TlCdBr3 (Pnma): theory against experiment

Volume. Calculations give 29.44 Å³/atom with r2SCAN+rVV10, 30.6 Å³/atom with r²SCAN, 29.1 Å³/atom with GGA-PBEsol, 31.69 Å³/atom with HSE, 32.37 Å³/atom with GGA-PBE, 29.09 Å³/atom with PET-OMAD-S (machine-learned potential) and 29.33 Å³/atom with HSEsol. Experiment gives 29.86 Å³/atom (diffraction).